Simulation summary

Q: What does PET-OMAD-S (machine-learned potential) give for the AlMo(1 0 0) surface (Cmmm) (9.9 Å thick layer)?
A: The surface formation energy is 2.39 J/m2.

Task: estimate the r²SCAN+rVV10 result for a nanosheet of WSeTe (P-3m1) (number of layers: 3) (remark: doubtful).
Answer: ionization energy 4.22 eV

Task: estimate the DFT (PBEsol) result for In₂ScGaAl₄O₁₂ (P1) (remark: doubtful: it relaxed to a cell whose proportions differ from the given one's by over 8%).
Answer: InGaAl₂O₆–InScAl₂O₆ mixing energy (Cm endmembers as reference) 12.46 meV per atom

In experiments on BN (hexagonal (layered), P63/mmc), the smallest direct gap is 6.42 eV (film, 300 K, photocurrent excitation spectroscopy).
Task: estimate the HSE06 hybrid DFT result for rhombohedral boron nitride.
Answer: calculated E_g^dir 6.117 eV

Task: estimate the PW91 result for neutral Va_Cl in MgCl₂ (magnesium chloride) (P4₂/mnm) (-1% biaxial (001) strain, 24-atom supercell, Mg-rich conditions) (remark: doubtful: it includes the strain energy of another functional's geometry).
Answer: energy of formation 1.83 eV

Task: estimate the LAK result for Ge_Si (next to 2 Mo, 5 Si and 3 W) in W₂MoSi₆ (Immm) (dopant: Ge, 5.56%).
Answer: electronic DOS in a window of about ±0.4 eV centered on the Fermi energy 0.095 states/eV per atom

Q: What does DFT (PBE) give for HfTiZr₂O₈ (P-1) (remark: doubtful: it includes the strain energy of another functional's geometry)?
A: The E_f is -3.29 eV per atom.

Q: What does DFT (PBE) give for Zn_Mn in Sc₂MnSe₄ (I4₁/amd) (substituted fraction x = 1/4)?
A: The total spin magnetic moment of the cell is 15 μB and the largest atomic spin magnetic moment is 4.229 μB.

Task: estimate the r²SCAN+rVV10 result for Sn₄SeS₇ (P3m1).
Answer: volume 23.5 Å3/atom

Q: What does HSE06 hybrid DFT give for the MgSc₂GeO₆(0 1 0) surface (P2₁/c) (10.6 Å thick layer)?
A: The electron affinity (EA) is 2.79 eV.

Q: What does DFT (PBE) give for the Ga₃Al₂P₄As(11-20) surface (R3m) (7.9 Å thick layer)?
A: The mean nearest-neighbor separation is 2.366 Å, the slab thickness d between the centres of the outermost atoms is 6.673 Å and the closest atom–atom distance is 2.343 Å.

Q: What does DFT (PBEsol) give for Cl_C (next to 6 Zr) in Zr₃TiC₄ (Pm-3m) (substituted fraction x = 1/16)?
A: The electronic DOS in a window of about ±0.4 eV centered on the Fermi energy is 0.226 states/eV per atom.